Computed values

Measurements on Mn2SiO4 (tephroite, Pnma) find an ordered moment of 4.33 μB (single crystal, for Mn, 20 K, M2 site, antiferromagnetic component, in applied magnetic field, polarized neutron diffraction).
Q: What does PBE give for manganese orthosilicate (Fd-3m, cubic)?
A: The largest atomic magnetic moment is 4.03 μB, the spontaneous magnetization is 0.00 T and the energy change from FM to the most stable non-FM ordering is -160 meV per magnetic atom.

Q: What does r2SCAN+rVV10 give for Pa3ThSb5 (P6_3/mcm, hexagonal)?
A: The D_calc is 10.31 g/cm^3, the decomposition energy (negative if stable) is 87 meV atom⁻¹, the cohesive energy (E_coh) is 5.22 eV per atom and the N(EF) is 0.68 per eV per atom.

Task: estimate the r2SCAN+rVV10 result for Al2Ga2SeS3 (P3m1, trigonal).
Answer: D_calc 3.42 g/cm^3, decomposition energy (negative if stable) 86 meV atom⁻¹ and cohesive energy (E_coh) 4.06 eV per atom

Task: estimate the r2SCAN+rVV10 result for SnTaSe2 (P63/mmc).
Answer: formation energy from the elements -0.70 eV per atom

Task: estimate the r2SCAN+rVV10 result for RbP2N3Se (P2_1, monoclinic).
Answer: D_calc 3.73 g/cm^3, decomposition energy (negative if stable) 28 meV atom⁻¹ and cohesive energy (E_coh) 4.30 eV per atom

Experiment gives CuBiP2Se6 (P-31c) a band gap of 1.2 eV (powder, 295 K, diffuse reflectance).
Q: What does HSE06 give for CuBiP2Se6 (R-3, rhombohedral)?
A: The calculated energy gap is 1.94 eV.

Q: What does r²SCAN give for CrMnF6 (I4/mmm, tetragonal)?
A: The magnetization M is 0.00 μ_B/atom.

Task: estimate the PBE result for Co11Pr3B4 (P6/mmm, hexagonal).
Answer: bulk modulus 169 GPa

Task: estimate the r²SCAN result for NiLuGe2 (Cmcm, orthorhombic).
Answer: G-modulus 34.6 GPa and E-modulus 94 GPa

Task: estimate the HISS result for K5RbS3 (Imm2, orthorhombic).
Answer: calculated electronic band gap at the HISS level 3.69 eV and offset of the lowest direct gap above the band gap calculated with HISS 0.05 eV

Q: What does r²SCAN give for RuTi2H2 (I4/mmm, tetragonal)?
A: The bulk modulus is 187 GPa.

Task: estimate the r²SCAN result for CuAgCs2O2 (C2/m, monoclinic).
Answer: D_calc 4.64 g/cm^3, decomposition energy (negative if stable) 16 meV atom⁻¹ and cohesive energy (E_coh) 3.26 eV per atom

Task: estimate the PBE result for Nb4SnB4S (P-6m2).
Answer: cell volume per atom 12.8 Å³/atom

Task: estimate the r2SCAN+rVV10 result for AuAgCs2Cl6 (I4/mcm, tetragonal).
Answer: D_calc 4.39 g/cm^3, decomposition energy (negative if stable) 101 meV atom⁻¹ and cohesive energy (E_coh) 2.92 eV per atom

Experimentally, AgF2 (Pbca) has a formation enthalpy of -354 kJ/mol, or -1.22 eV/atom (298.15 K).
Q: What does rev-vdW-DF2 give for orthorhombic silver(II) fluoride?
A: The formation energy from the elements is -1.19 eV per atom.

Task: estimate the r2SCAN+rVV10 result for HgTl2Te4 (I-42d, tetragonal) (no spin).
Answer: bulk modulus 22 GPa

Q: What does PBE give for PtErAs (P6_3mc, hexagonal)?
A: The formation energy from the elements is -1.18 eV per atom.

Q: What does r²SCAN give for AlPbCsTe3 (Cmcm, orthorhombic)?
A: The D_calc is 5.19 g/cm^3, the decomposition energy (negative if stable) is 35 meV atom⁻¹ and the cohesive energy (E_coh) is 3.13 eV per atom.

Task: estimate the r2SCAN+rVV10 result for K3MoS3 (P-62m).
Answer: cell volume per atom 27.7 Å³/atom

Experiment gives AgSbS2 (miargyrite, monoclinic, Cc) a band gap of 1.72 eV (powder, diffuse reflectance spectroscopy).
Q: What does HSE06 give for silver antimony sulfide (Fd-3m, cubic)?
A: The calculated minimum direct band gap is 1.77 eV.

Q: What does HSE06 give for LuLiSe2 (P4/mmm, tetragonal)?
A: The formation energy from the elements is -1.75 eV per atom.

Q: What does r²SCAN give for lithium iron sulfide (P3m1, trigonal)?
A: The magnetization M is 0.00 μ_B/atom.

In the lab, WLi4O5 (P-1) shows a band gap of 4.12 eV (powder, UV-Vis diffuse reflectance).
Q: What does r2SCANh give for WLi4O5 (I4, tetragonal)?
A: The calculated energy gap is 4.63 eV.

Q: What does r2SCAN+rVV10 give for CdI2-type germanium diiodide?
A: The magnetization M is 0.00 μ_B/atom.

Q: What does HSE06 give for KAg2TaS4 (I-42m)?
A: The calculated energy gap is 1.79 eV.

Q: What does HSE06 give for TcBi2O5 (C2/c, monoclinic)?
A: The magnetization M is 0.00 μ_B/atom.

Task: estimate the r²SCAN result for Al2Ni2La (I4/mmm, tetragonal).
Answer: magnetization M 0.00 μ_B/atom

Task: estimate the r²SCAN result for GaIr2Pa (Pnma, orthorhombic).
Answer: cell volume per atom 18.0 Å³/atom

Task: estimate the r2SCAN+rVV10 result for Au3Cs3As2 (R-3m, rhombohedral).
Answer: magnetization M 0.00 μ_B/atom

Task: estimate the r2SCAN+rVV10 result for (H3O)Ca(HSO4)3 (R3c).
Answer: cell volume per atom 11.3 Å³/atom

Q: What does r2SCAN+rVV10 give for LuNaO2 (I4_1/amd, tetragonal)?
A: The cell volume per atom is 12.5 Å³/atom.

Task: estimate the PBE result for PtNiHf4 (P4/nbm, tetragonal).
Answer: G-modulus 24 GPa and E-modulus 69 GPa